- Zn5S3Te2 (R3m, #160): Stillinger-Weber (force field) volume 23.3 Å³ per atom
- AgZr3 (P-6m2, #187): EAM (force field) volume 21.9 Å³ per atom; vs lab value: AgZr3 (P4/mmm): volume = 20.78 Å³/atom (diffraction)
- Bi2InSbSe6 (Pm, #6): DFT (LDA) volume 27.8 Å³ per atom
- TiPd5P (P4/mmm, #123): DFT-PBEsol lowest optical phonon at the zone centre (negative if imaginary) 100.4 cm⁻¹
- W2MoAl (Ama2, #40): optPBE-vdW formation energy -0.12 eV per atom
- NbSi3C4 (P3m1, #156): PBEsol+DMFT calculated band gap 0.00 eV
- InNiF6 (R-3, #148): DFT-PBEsol density of states within about 0.2 eV of the Fermi level 0.468 states/eV per atom, spin polarisation near the Fermi level 99.99 %, largest spin moment on one atom 0.795 μB
- CaHg (Cmcm, #63), fixed CaZn cell: hybrid DFT (HSE06) calculated band gap 0.00 eV; vs lab value: unstrained CaHg (B2 (CsCl type), Pm-3m): band gap = 0 eV (a metal, no gap)
- Fe3Al2Sn (P-3m1): DFT-PBEsol (remark: without LO-TO splitting) highest zone-center phonon 334 cm⁻¹
- Cs3KH3Br (Pmmm): PET-MAD-S 1.6 (machine-learned potential) elastic Debye temperature 136.0 K
- Li2ZnSnTe4 (I-42m, #121): BEEF-vdW calculated band gap 0.57 eV
- Cs2KInBr4 (P2/m), at 3 GPa: DFT (r2SCAN) longest distance from Br to its first shell of neighbours 3.473 Å, change in volume -13.46 %
- Zr2GaN (R-3m, #166), fixed Ti2GaN cell: PET-OMat-S (machine-learned potential) lowest optical phonon at the zone centre (negative if imaginary) 172.7 cm⁻¹
- Cs2MgI2Cl2 (I4/mmm), -2.25% uniaxial strain along [100]: HISS volume 36.9 Å³ per atom
- RbLi2As (R-3m): DFT-PBEsol elastic constant C13 0.42 GPa, elastic constant C33 35.35 GPa, elastic constant C44 5.27 GPa, Poisson's ratio (Hill average) 0.216
- MoFe2Rh (I4/mmm, #139): DFT-PBEsol density 10.56 g/cm³, mean distance to the nearest neighbour 2.576 Å, lattice constant a 3.680 Å, lattice constant c 7.213 Å, mean distance from the Mo site to its 12 nearest neighbours 2.585 Å
- Co4Ni2Pt3 (C2/m, #12): optB86b-vdW density of states within about 0.4 eV of the Fermi level 1.101 states/eV per atom, spin polarisation near the Fermi level -60.14 %, largest spin moment on one atom 1.804 μB
- MgPb2SnTe4 (P2/m, #10): DFT-PBEsol bulk modulus 46 GPa
- Rb4AuCl3 (Cmmm, #65): DFT (r2SCAN) formation energy -1.73 eV per atom
- Co5AlIn2 (I4/mmm, #139): MACE-MPA-0 (machine-learned potential) (remark: doubtful: the cell and its end members may not have kept one structure) energy of mixing from Co5Al3 and Co5In3 in the Im-3m structure 56.73 meV/atom
- MnCo (Pmma, #51), under biaxial strain of +1% in the (001) plane, other dimensions fixed: hybrid DFT (HSE06) lowest optical phonon at the zone centre (negative if imaginary) 156.4 cm⁻¹
- Ta2Nb3Bi (Amm2, #38): SevenNet-l3i5 (machine-learned potential) (remark: doubtful: it relaxed to a cell whose proportions differ from the given one's by over 8%) bulk modulus 170 GPa
- Ca3Sc2Os (P4/mmm, #123): DFT-PBEsol formation energy -0.07 eV per atom
- Hg4Te3Se (Pm, #6): HSE06+D3(BJ) volume 29.9 Å³ per atom